First-principles data

| Formula | Space group | Case | Theory | Remark | Result | measured |
|---|---|---|---|---|---|---|
| hexagonal Ni₄CoSr | P6̄m2 | in the unit cell of SrPtNi₄ | OFR2 | - | DOS within ~0.2 eV of E_F 1.376 states/eV per atom; spin polarization near E_F -78.39 %; maximum site-projected spin moment 1.843 Bohr magnetons | - |
| SmCo2P2 | I4/mmm | -1.6% uniaxial strain along [001] | r2SCAN+SOC | doubtful: the cells may be in different spin or electronic states, so their differences needn't come from the stated change | DOS within ~0.2 eV of E_F 0.991 states/eV per atom; maximum site-projected spin moment 5.179 Bohr magnetons; largest orbital moment magnitude on any atom 0.728 Bohr magnetons | - |
| orthorhombic AlGaTl₃Sb₅ | Imm2 | +0.8% (010) biaxial strain | r2SCAN meta-GGA | - | DOS within ~0.2 eV of E_F 0.046 states/eV per atom; strain energy 1.056 meV per atom; avg. in-plane stress (+ = tension) 0.622 GPa | - |
| Sc4Sn3Ge | Pmm2 | on the lattice of Sc4Ga3Ge | DFT (PBEsol) | - | DOS within ~0.2 eV of E_F 0.503 states/eV per atom | - |
| tetragonal AlZn₂Cu₅ | I4/mmm | - | r2SCAN+SOC | - | DOS within ~0.2 eV of E_F 0.260 states/eV per atom | - |
| hexagonal MgHf₄N₂S | P6̄m2 | - | DFT-LDA | - | DOS within ~0.2 eV of E_F 0.384 states/eV per atom | - |
| ε-SnCu₃ | Pmmn | uniaxially strained by -2.4% along [010] | WC | - | DOS within ~0.2 eV of E_F 0.265 states/eV per atom | - |
| TiWMn | I4mm | +2% biaxial strain in the (110) plane | DFT-LDA | - | DOS within ~0.2 eV of E_F 0.457 states/eV per atom; mean magnitude of the group velocity on the Fermi surface 4.979 10⁵ m/s | - |
| Co4PdFe | Pmm2 | - | DFT-LDA | - | DOS within ~0.2 eV of E_F 0.984 states/eV per atom; spin polarization near E_F -60.36 %; isotropic shear modulus μ (Hill approximation) 104.5 GPa; Hill Young's modulus E_H 274.4 GPa; maximum site-projected spin moment 2.588 Bohr magnetons; orbital contribution to the magnetic moment of the most magnetic element 0.067 Bohr magnetons | - |
| tetragonal LiCu₂Au | I4̄m2 | - | vdW-DF3-opt1 | - | DOS within ~0.2 eV of E_F 0.260 states/eV per atom; mean magnitude of the group velocity on the Fermi surface 9.841 10⁵ m/s | - |
| trigonal Ga₄NAs₃ | P3m1 | in the unit cell of Ga₄NP₃ | HSE06 hybrid DFT | - | DOS within ~0.2 eV of E_F 0.035 states/eV per atom | - |
| tetragonal ordered Sr₀.₅Ba₀.₅NbO₃ | P4/mmm | - | DFT (PBEsol) | - | DOS within ~0.2 eV of E_F 0.249 states/eV per atom | - |
| TaW2N3 | R32 | on the lattice of TaV2N3 | r2SCAN meta-GGA | - | DOS within ~0.2 eV of E_F 0.382 states/eV per atom; isotropic shear modulus μ (Hill approximation) 278.6 GPa; Hill Young's modulus E_H 723.3 GPa; C11 921.9 GPa; C12 346.8 GPa; C13 440.7 GPa | - |
| orthorhombic SnGa₃Y₄ | Pmm2 | - | vdW-DF-C09 | - | DOS within ~0.2 eV of E_F 0.773 states/eV per atom | - |
| monoclinic ordered W₀.₂₅Mo₀.₇₅ | P2/m | uniaxially strained by -0.75% along [001] | WC | - | DOS within ~0.2 eV of E_F 0.592 states/eV per atom; mean magnitude of the group velocity on the Fermi surface 7.062 10⁵ m/s | - |
| ZrGe | P63/mmc | started as NiAs type | SOGGA | - | DOS within ~0.2 eV of E_F 0.399 states/eV per atom; mean magnitude of the group velocity on the Fermi surface 3.969 10⁵ m/s; total energy with respect to the Pnma structure 333.5 meV per atom | - |
| HfZrTaS6 | - | sheet, -1.2% biaxial strain in its plane | DFT-LDA | - | DOS within ~0.2 eV of E_F 0.325 states/eV per atom | - |
| tetragonal NiLuSi | I4₁md | - | LDA+U | - | DOS within ~0.2 eV of E_F 0.660 states/eV per atom | - |
| orthorhombic Cu₂Rh₅ | Immm | uniaxially strained by +1.2% along [001] | r2SCAN+D3(BJ)-ATM | doubtful: the average over energy may be far from the value at the Fermi level itself, and can even change the other way | DOS within ~0.2 eV of E_F 1.255 states/eV per atom | - |
| InSbSe2 | C2/c | - | r2SCAN meta-GGA | - | DOS within ~0.2 eV of E_F 0.204 states/eV per atom | - |
| cubic MgAuY₂ | Fm3̄m | - | DFT (PBEsol) | - | DOS within ~0.2 eV of E_F 0.858 states/eV per atom; mean magnitude of the group velocity on the Fermi surface 3.297 10⁵ m/s; isotropic shear modulus μ (Hill approximation) 25.98 GPa; Hill Young's modulus E_H 69.09 GPa; C11 90.66 GPa; C12 56.25 GPa | - |
| δ-tantalum nitride | - | - | HISS | - | DOS within ~0.2 eV of E_F 0.301 states/eV per atom; mean magnitude of the group velocity on the Fermi surface 12.15 10⁵ m/s | - |
| hexagonal Hg₃Ir₂Sc₃ | P6̄2m | - | MS-B86bl | - | DOS within ~0.2 eV of E_F 0.617 states/eV per atom | - |
| hexagonal Ag₂Si₃ | P6₃/mmc | - | optB88-vdW | - | DOS within ~0.2 eV of E_F 0.359 states/eV per atom | - |
| trigonal Al₂CuRu₃ | P3m1 | - | DFT (PBEsol) | - | DOS within ~0.2 eV of E_F 0.865 states/eV per atom; isotropic shear modulus μ (Hill approximation) 89.52 GPa; Hill Young's modulus E_H 235.4 GPa; C11 357.0 GPa; C12 160.5 GPa; C13 115.0 GPa | - |
| trigonal Al₂CrNb₃B₂ | P3m1 | - | MS-B86bl | - | DOS within ~0.2 eV of E_F 0.462 states/eV per atom | - |
| rhombohedral Sn₂PSe₂ | R3̄m | - | r2SCAN+D3(BJ) | - | DOS within ~0.2 eV of E_F 0.220 states/eV per atom | - |
| hexagonal CuPtBa₂Sb₂ | P6̄m2 | (0001) in-plane biaxial strain of +3%, no out-of-plane cell relaxation | r2SCAN meta-GGA | - | DOS within ~0.2 eV of E_F 0.486 states/eV per atom; avg. in-plane stress (+ = tension) 4.332 GPa | - |
| rhombohedral CoRh | R3̄m | - | WC | - | DOS within ~0.2 eV of E_F 1.570 states/eV per atom; mean magnitude of the group velocity on the Fermi surface 3.521 10⁵ m/s; spin polarization near E_F -12.45 %; maximum site-projected spin moment 1.693 Bohr magnetons | - |
| tetragonal Zn₂CuRu | P4/mmm | - | DFT-LDA | - | DOS within ~0.2 eV of E_F 0.388 states/eV per atom; mean magnitude of the group velocity on the Fermi surface 4.573 10⁵ m/s | - |
| orthorhombic PtNi | Amm2 | ε = +1% along [001], all other strain components zero | WC | - | DOS within ~0.2 eV of E_F 1.706 states/eV per atom; spin polarization near E_F -68.97 %; maximum site-projected spin moment 0.833 Bohr magnetons | unstrained Ni0.5Pt0.5 (alloy, Fm-3m): ordered moment 0.28 μB (for Ni, magnetic diffuse neutron scattering) |
| cubic Mn₃NbTe₄ | P4̄3m | - | r2SCAN meta-GGA | - | DOS within ~0.2 eV of E_F 0.628 states/eV per atom; spin polarization near E_F -100 %; maximum site-projected spin moment 4.146 Bohr magnetons | - |